When the Ta-Hg compound Ta3Hg (Pm-3n, No. 223) is calculated with rev-vdW-DF2, the density of states within about 0.2 eV of the Fermi level is 1.577 states/eV per atom.
We ran GW (G0W0 from HSE06) on magnesium copper gallium selenide (MgCuGaSe3) (Cm, No. 8) and found that its calculated smallest direct gap is 1.501 eV.
When BeCd3S2Te2 (Cm) is calculated with DFT (r2SCAN), the mean electron mass is 0.15 m_e.
When zinc nitride (Zn2N) (Pnnm, No. 58) is calculated with hybrid DFT (HSE06), the density of states within about 0.2 eV of the Fermi level is 0.328 states/eV per atom.
Experimentally, KBH4 (P42/nmc) has a volume of 12.01 Å³/atom (diffraction). We ran hybrid DFT (HSE06) on alpha-potassium borohydride (F-43m, No. 216) and found that its volume is 12.4 Å³/atom.
Experiment gives unstrained HfO2 (monoclinic, P21/c) a smallest direct gap of 5.61 eV (powder, 300 K, diffuse reflectance). We ran hybrid DFT (HSE06) on polar orthorhombic hafnium oxide (Pca2_1, No. 29) (+2.4% shear deformation between [100] and [010]) and found that its calculated smallest direct gap is 6.245 eV.
We ran MACE-MPA-0 (machine-learned potential) on CrCu3Se4 (P-43m) and found that its energy of formation is -0.30 eV/atom.
We ran r²SCAN+rVV10 on magnesium cobalt platinum antimonide (Mg2CoPtSb2) (P-4m2, No. 115) and found that its calculated band gap is 0.00 eV.
When Be4Se3O (P-43m, No. 215) is calculated with rSCAN, the mean electron mass is 0.39 m_e.
We ran DFT-PBEsol on Rb2PdAsP (P2_1/m, No. 11) (+2.4% biaxial strain parallel to (001)) and found that its calculated band gap is 0.96 eV.
We ran HSEsol on PtNiGeSi (Pmm2, No. 25) (under an applied pressure of 7.5 GPa) and found that its calculated band gap is 0.00 eV.
When K4IBrCl2F4 (Amm2, No. 38) is calculated with DFT (LDA), the hole mass (harmonic mean over directions) is 1.176 m_e, the highest zone-centre vibration of the computed cell is 383.0 cm⁻¹ and the energy of mixing from K2BrClF2 and K2IClF2 in the I4mm structure is -1.594 meV/atom.
We ran DFT-PBEsol on LaYBi2 (R-3m) (+0.5% biaxial strain in the (10-10) plane) and found that its lowest optical phonon at the zone centre (negative if imaginary) is 83.62 cm⁻¹.
When RuZn2Ge (P63/mmc) is calculated with SevenNet-l3i5 (machine-learned potential) (remark: doubtful: it relaxed to a cell whose proportions differ from the given one's by over 8%), the volume is 15.0 Å³/atom.
We ran DFT (r2SCAN) on the Ta-Ti-Co compound TaTi2Co9 (P-3m1, No. 164) and found that its volume is 11.3 Å³/atom.
When Cd2HgS2Te (Imm2) (+3% biaxial strain in the (010) plane) is calculated with hybrid DFT (HSE06), the calculated band gap is 0.89 eV.
We ran r²SCAN+D3(BJ) on CsLiSnBr2Cl4 (C2, No. 5) (remark: doubtful) and found that its hole mass (harmonic mean over directions) is 4.962 m_e.
We ran DFT (r2SCAN) on magnesium zirconium nitride (MgZrN2) (R-3m, No. 166) (-1% biaxial strain parallel to (0001)) (remark: without LO-TO splitting) and found that its top optical phonon is 654 cm-1.
When silver scandium indium selenide (Ag3ScIn2Se6) (C2/m, No. 12) is calculated with hybrid DFT (HSE06), the volume is 27.7 Å³/atom.
When CaLa2Zn3 (P4/mmm) is calculated with r²SCAN+SOC (remark: doubtful: it includes the strain energy of another functional's geometry), the energy of formation is -0.30 eV/atom.
When Al2NP (Pmn2_1, No. 31) (+1% biaxial strain parallel to (001)) is calculated with DFT (r2SCAN), the volume is 14.8 Å³/atom.
We ran DFT (LDA) on Cd2Zn2SeTe3 (R3m) and found that its mean electron mass is 0.06 m_e.
We ran PET-OMat-S (machine-learned potential) on ilmenite-type MnNiO3 (-3% biaxial strain parallel to (0001)) (remark: without LO-TO splitting) and found that its top optical phonon is 655 cm-1.
When PbB2GeO6 (R-3, No. 148) is calculated with hybrid DFT (HSE06), the density is 5.962 g/cm³, the mean distance to the nearest neighbour is 1.545 Å, the lattice constant a is 4.790 Å, the lattice constant c is 16.71 Å and the mean distance from the Pb site to its 6 nearest neighbours is 2.581 Å.
When indium gallium aluminum arsenide (In2GaAlAs4) (P3m1, No. 156) is calculated with DFT (r2SCAN), the density is 5.076 g/cm³, the mean distance to the nearest neighbour is 2.520 Å, the lattice constant a is 4.150 Å, the lattice constant c is 13.73 Å and the mean distance from the As site to its 4 nearest neighbours is 2.554 Å.
We ran DFT (r2SCAN) on Sr2NH (strontium nitride hydride) (P-3m1, No. 164) and found that its volume is 19.7 Å³/atom.
When BaMg2AsBi (P3m1, No. 156) is calculated with DFT (r2SCAN) (remark: without LO-TO splitting), the top optical phonon is 258 cm-1.
We ran PBEsol+DMFT on the W-Ti-Al compound WTi2Al (P4_2/mmc, No. 131) and found that its largest lasting moment of a d shell in the paramagnet is 0.277 μB, its largest instantaneous moment of a d shell is 1.647 μB and its mass enhancement of the quasiparticles is 1.215.
We ran hybrid DFT (HSE06) on AlB2P3 (P3m1, No. 156) (under an applied pressure of 2.5 GPa) (remark: doubtful) and found that its calculated band gap is 0.30 eV.
When L-Mg2NF (+2% biaxial strain parallel to (110)) is calculated with PET-OMat-S (machine-learned potential), the mean lattice thermal conductivity at 300 K is 10.79 W/(m K), the lattice thermal conductivity across the c axis at 300 K is 11.99 W/(m K), the lattice thermal conductivity along the c axis at 300 K is 8.393 W/(m K) and the mean lattice thermal conductivity at 300 K with a single isotope of each element is 10.95 W/(m K).
When TiCoGe (P-62m) (-3.6% uniaxial strain along [11-20], other dimensions held) is calculated with DFT-PBEsol, the density of states within about 0.2 eV of the Fermi level is 0.744 states/eV per atom, the largest spin moment on one atom is 0.000 μB, the energy relative to the unstrained cell is 17.19 meV/atom and the uniaxial stress, positive in tension is -12.15 GPa.
When strontium manganese tin oxide (Sr2MnSnO6) (I4/m, No. 87) (keeping the Sr2TiSnO6 lattice) is calculated with DFT-PBEsol, the net moment is 0.30 μB/atom.